Computed values

BiK [Cmcm, no. 63] | r²SCAN+rVV10 | density: 5.07 g cm⁻³ | energy relative to competing phases: 23 meV/atom | E_coh: 2.19 eV/atom | DOS at the Fermi level: 0.33 per eV per atom
InAsTe2 [R-3m, no. 166] | HSE06+D3 | average volume per atom: 27 Å3/atom
AlInSiS4 [I222, no. 23] | r2SCAN meta-GGA | energy relative to competing phases: 14 meV/atom
Cs3TaS4 [I-43m] | r²SCAN+rVV10 | ΔH_f: -1.5 eV/atom
LiUSiO5 [Cc] | PBEsol+U | static dielectric constant ε_0: 10
Cs2SiAs2 [Ibam, no. 72] | r²SCAN+rVV10 with independent particles and HSE06's gap, where absorption reaches 1 per μm (remark: by direct transitions alone, 0.49 eV above the indirect gap) | threshold energy hν for an absorption coefficient of 1 per micron: 2.27 eV
PtIrW [Pnma, no. 62] | r2SCAN meta-GGA | ΔH_f: -0.3 eV/atom
KBF4 [I-42m] | r²SCAN+rVV10 | static dielectric constant ε_0: 4
TlLaGeS4 [P21] | r2SCAN meta-GGA | calculated energy gap: 2.6 eV
IrZrH6 [F-43m, no. 216] | r2SCAN meta-GGA | energy relative to competing phases: 24 meV/atom | DOS at the Fermi level: 0.37 per eV per atom
BaSn2Te2S [Pm], gap: HSE06, wavelength: 589, thickness: 500 | an independent-particle absorption spectrum (r²SCAN, shifted to HSE06's gap) | calculated absorption onset relative to the band gap: 0.04 eV | refractive index n (λ = 589 nm): 4.23 | birefringence Δn at 589 nm: 0.469
Zn2SeO3Cl2 [Pccn, no. 56] | r2SCAN meta-GGA | high-frequency relative permittivity: 3.16
GaAuLa [I41md, no. 109] | linear response in PBEsol | electron-phonon coupling strength: 1.72
ordered TlI1.5Br0.5 [I4mm, no. 107], gap: HSE06, wavelength: 1550, thickness: 500 | an independent-particle absorption spectrum (r²SCAN+rVV10, shifted to HSE06's gap) | calculated absorption onset relative to the band gap: 0.39 eV | spread of the absorption onset energy E_onset between polarisations: 0.00 eV | absorption coefficient at 1550 nm: 0.00 per μm | theoretical maximum solar cell efficiency for a film 500 nm thick: 9.9 % | refractive index n (λ = 1550 nm): 2.58 | birefringence Δn at 1550 nm: 1.099
CuAlTeSe [Pmm2], temperature: 300, carriers: holes, doping: 19 | derived from HSE06 and from r²SCAN's bands with HSE06's correction to the gap (with spin-orbit coupling) | calculated fundamental gap including spin–orbit effects: 1.29 eV
BaTiS3 [Pnma] | r2SCAN meta-GGA | ΔH_f: -1.9 eV/atom
CsPdTe2 [C2/m] | r²SCAN+rVV10 | total magnetic moment per atom: 0.0 μ_B/atom
BeHI [Pna21] | r2SCAN meta-GGA | pressure derivative of the average refractive index (dn/dP): 46.77 10⁻³ per GPa | largest stress-optical coefficient: 15.46 per TPa | highest AO figure of merit for longitudinal acoustic waves: 51.67 10⁻¹⁵ s³/kg | Brillouin figure (n⁷p²/ρv)_max: 745.8 10⁻⁹ m² s/kg
AlCuNbZr3 [C2, no. 5] | DFT (PBE) | density: 6.61 g cm⁻³ | energy relative to competing phases: 82 meV/atom | E_coh: 5.59 eV/atom | DOS at the Fermi level: 0.92 per eV per atom
YSbTe [P4/nmm, no. 129] | r2SCAN meta-GGA | width of the hyperbolic energy window: 0.48 eV | metric chroma (C*): 10 | lightness L*: 64 | CIE a*: 6 | b* color value (+ yellow, − blue): -9 | plasma energy (minimum over polarisation directions): 1.19 eV
PdAg2I4 [Cmce, no. 64] | HSE06 hybrid DFT | calculated energy gap: 1.1 eV
SbB4As3O16 [P-4, no. 81] | r²SCAN+rVV10 | ΔH_f: -1.8 eV/atom
YAg [Cmcm] | r²SCAN+rVV10 | ΔH_f: -0.3 eV/atom [observed: YAg (Pm-3m): formation enthalpy -53.6 kJ/mol, or -0.278 eV/atom]
CsCuMgSe2 [I-4m2] | a calculation of effective masses (r²SCAN on HSE06's structure, without spin-orbit coupling) | hole effective mass in the lightest direction: 1.05 m_0 | largest principal effective mass of holes: 28.44 m_0 | hole density-of-states effective mass: 4.33 m_0 | energy separation between the highest and second-highest valence bands at the VBM k-point: 0.00 eV | minimum splitting between the top two valence bands near the VBM: 0.00 eV